At the r2SCAN meta-GGA level, rhombohedral Zr₁₂AlGaO₂ (R3̄) (+1.5% biaxial strain in the (0001) plane) shows a density of states within about 0.4 eV of the Fermi level of 0.804 states/eV per atom, an energy relative to the unstrained cell of 5.385 meV/atom and a mean in-plane stress, positive in tension of 3.004 GPa.

At the GGA-PBEsol level, orthorhombic Mg₆ZnAl (Cmmm) (Cmmm order) shows a density of states within about 0.4 eV of the Fermi level of 0.396 states/eV per atom and an energy relative to the P4/mmm order of 1.430 meV/atom.

At the SOGGA level, orthorhombic ZrNbHg₆ (Amm2) shows a density of states within about 0.4 eV of the Fermi level of 0.646 states/eV per atom.

At the LAK level, tetragonal Ta₄VW (P4mm) shows a density of states within about 0.4 eV of the Fermi level of 1.143 states/eV per atom.

According to r2SCAN meta-GGA, Sr3Ta2O3S4 (P63) has a density of states within about 0.4 eV of the Fermi level of 0.263 states/eV per atom.

Experimentally, Fe2B (tetragonal CuAl2-type, I4/mcm) has an ordered moment of 1.9 μB (for Fe). According to DFT-LDA, tetragonal Fe₂B (I4/mcm) (spins parallel) has a density of states within about 0.4 eV of the Fermi level of 1.023 states/eV per atom, a spin polarisation near the Fermi level of 7.32 % and a largest spin moment on one atom of 1.258 μB.

According to r²SCAN+rVV10, monoclinic Mg₃Y₂Lu₂Co₂ (C2/m) (C2/m order with 42% unlike pairs) has a density of states within about 0.4 eV of the Fermi level of 0.820 states/eV per atom.

At the GGA-PBEsol level, tetragonal Cr₃FeCo₄ (I4/mmm) (+3% biaxial strain in the (001) plane, other dimensions held) (remark: doubtful) shows a density of states within about 0.4 eV of the Fermi level of 1.138 states/eV per atom, a largest spin moment on one atom of 2.175 μB, an energy relative to the unstrained cell of 28.89 meV/atom, a mean in-plane stress, positive in tension of 13.80 GPa and a spin polarisation near the Fermi level of -5.33 %.

At the rMS-RPBEl level, tetragonal Rh₅Co (P4/mmm) shows a density of states within about 0.4 eV of the Fermi level of 1.262 states/eV per atom and a largest spin moment on one atom of 1.968 μB.

According to WC, tetragonal ScCoC (P4₂/mmc) (spins alternating (100) planes) has a density of states within about 0.4 eV of the Fermi level of 0.644 states/eV per atom.

In experiments on FeBr2 (hexagonal, P-3m1), the ordered moment is 4.4 μB (for Fe, neutron diffraction). At the rVV10 level, CdI2-type FeBr₂ (P3̄m1) (spins 120° spiral) shows a density of states within about 0.4 eV of the Fermi level of 0.970 states/eV per atom, a largest spin moment on one atom of 3.404 μB and an energy relative to the parallel start of 71.79 meV per Fe atom.

At the GGA-PBEsol level, trigonal NbSi₂C₃ (P3m1) shows a density of states within about 0.4 eV of the Fermi level of 0.233 states/eV per atom.

According to GAM, rhombohedral PdNi₅Te₆Se₂ (R3m) (+2% biaxial strain in the (0001) plane) has a density of states within about 0.4 eV of the Fermi level of 0.657 states/eV per atom.

At the HSE06 hybrid DFT level, Ta6W5Al (Immm) shows a density of states within about 0.4 eV of the Fermi level of 0.575 states/eV per atom.

According to GGA-PBEsol, pyrochlore Lu₂Ru₂O₇ has a density of states within about 0.4 eV of the Fermi level of 0.704 states/eV per atom, a spin polarisation near the Fermi level of -12.09 % and a largest spin moment on one atom of 0.292 μB.

At the DFT-LDA level, Ni2Se3S (C2/m) (+1.5% biaxial strain in the (010) plane, other dimensions held) shows a density of states within about 0.4 eV of the Fermi level of 0.495 states/eV per atom.